{"compound": "Ho2WO6", "space_group": "P2/c, #13", "system": "(1 0 0) slab", "method": "r²SCAN", "surface energy γ [J m⁻²]": 1.30}
{"compound": "Ba2ZnO3", "space_group": "C2/c, #15", "method": "r²SCAN+rVV10", "ρ [g/cc]": 6.26, "ΔE vs. competing phases [meV atom⁻¹]": -32, "cohesive energy of the solid [eV per atom]": 4.97}
{"compound": "cubic Sc2O3", "method": "r²SCAN+rVV10", "surface energy of the most stable (001) termination [J m⁻²]": 2.354}
{"compound": "LaPdZn", "space_group": "Pnma, #62", "method": "r²SCAN", "cell volume per atom [Å3/atom]": 21.5}
{"compound": "TbPdSn", "space_group": "Pnma", "system": "(101) surface", "method": "r²SCAN", "remark": "on (101), with the saddle 0.72 eV below the gas", "H2S dissociation barrier starting from the gas-phase molecule at the r2SCAN level [eV]": 0.00}
{"compound": "Ca3MgSi2O8", "space_group": "P21/c", "measured": "density = 3.33 g/cm³ (merwinite)", "method": "r²SCAN", "ρ [g/cc]": 3.33, "ΔE vs. competing phases [meV atom⁻¹]": 17, "cohesive energy of the solid [eV per atom]": 6.11}
{"compound": "Nd2O3", "space_group": "P-3m1, #164", "measured": "band gap = 4.4 eV (optical measurement)", "method": "r²SCAN", "remark": "4f levels left out", "computed band gap [eV]": 4.25}
{"compound": "ScRuGa2", "space_group": "P21/m, #11", "method": "r²SCAN", "magnetization M [μB per atom]": 0.00}
{"compound": "CaHfIr2", "space_group": "P4/mmm, #123", "system": "(0 0 1) slab", "method": "PBEsol", "vacuum work function [eV]": 1.99}
{"compound": "ordered V3Ge0.5Si0.5", "space_group": "Pm-3, #200", "system": "(2 2 1) slab", "method": "r²SCAN", "surface energy γ [J m⁻²]": 2.58}
{"compound": "Fe7Au", "space_group": "Im-3m, #229", "system": "(2 1 1) slab", "method": "r²SCAN", "surface energy γ [J m⁻²]": 2.16}
{"compound": "VBO4", "space_group": "I-4, #82", "method": "r²SCAN", "self-trapped electron level depth [eV]": 1.69, "electron self-trapping energy [eV]": 0.83, "E_CBM − E_level for an electron self-trapped on vanadium [eV]": 1.69}
{"compound": "Li2Pd2H", "space_group": "P4/mmm, #123", "system": "face: (0 0 1)", "method": "a learned potential, on slabs that it relaxed and DFT didn't", "area-weighted surface energy of the Wulff shape (MLIP-relaxed slabs, no DFT relaxation) [J m⁻²]": 1.16, "relative area of the predominant {hkl} family on the equilibrium crystal shape (ECS), from MLIP-optimized slabs without DFT reoptimization [%]": 51, "Wulff shape flatness (MLIP-relaxed slabs, no DFT relaxation)": 1.07, "elongation of the equilibrium crystal shape from slabs relaxed with a machine-learned potential rather than DFT": 1, "sphericity of the equilibrium crystal shape from slabs relaxed with a machine-learning potential rather than DFT": 0.95, "Wulff area fraction of {001} from slabs relaxed with a machine-learned potential and not with DFT [%]": 8.3}
{"compound": "Mg7RuBe8Si16P32", "space_group": "P1, #1", "method": "r²SCAN", "cell volume per atom [Å3/atom]": 18.6}
{"compound": "β-Zn2V2O7", "space_group": "C2/m", "measured": "volume = 12.71 Å³/atom (diffraction)", "method": "r²SCAN", "cell volume per atom [Å3/atom]": 12.1}
{"compound": "ordered Hg0.4Cd0.4Zn0.2Se", "space_group": "I-4m2, #119", "system": "(1 1 6) slab", "method": "r²SCAN", "surface energy γ [J m⁻²]": 0.32}